{"compound": "Mo₃WS₈", "space_group": "P-6m2", "system": "biaxial ε∥ = -1%, (0001) plane", "method": "PBE", "calculated VBM–CBM gap [eV]": 0.82}
{"compound": "NiPt₂IrSi₂", "space_group": "R-3m", "system": "2 GPa", "method": "revPBE", "near-Fermi-level density of states (DOS, window half-width ≈ 0.2 eV) [states/eV per atom]": 0.613}
{"compound": "Ag2Cu7Sn2Sb", "space_group": "P3m1", "method": "PBEsol", "calculated VBM–CBM gap [eV]": 0.00}
{"compound": "wurtzite indium(III) arsenide", "space_group": "P6₃mc", "method": "PBE", "lattice parameter a [Å]": 4.367, "c lattice constant [Å]": 7.175, "crystallographic density Dx [g/cc]": 5.317, "nearest-neighbor distance averaged over all atoms [Å]": 2.678, "experiment": "a = 4.274 Å (wurtzite); InAs (F-43m): density = 5.66 g/cm³ (given as specific gravity)"}
{"compound": "Bi₃SbSe₃Te₃", "space_group": "Cm", "method": "HSE06@PBE", "calculated direct gap Eg,dir [eV]": 0.841}
{"compound": "Mn3Si", "space_group": "Fm-3m", "method": "PBEsol", "remark": "doubtful", "crystallographic density Dx [g/cc]": 7.431, "nearest-neighbor distance averaged over all atoms [Å]": 2.410, "lattice parameter a [Å]": 5.566, "avg. NN distance at the Mn site (8 neighbors) [Å]": 2.410, "experiment": "density = 6.6 g/cm³ (cubic, theoretical density), a = 5.72 Å (cubic AlFe3-type, powder, 300 K, X-ray diffraction)"}
{"compound": "monoclinic ZrO2", "space_group": "P21/c", "system": "+0.75% uniaxial strain along [010]", "method": "PET-MAD-S 1.6 (machine-learned potential)", "average volume per atom [A^3/atom]": 11.8, "experiment": "unstrained ZrO2 (P21/c): volume = 11.72 Å³/atom (diffraction)"}
{"compound": "WSeTe", "system": "sheet, -2% biaxial strain in its plane", "method": "PBEsol", "remark": "doubtful", "electron affinity χ [eV]": 3.90}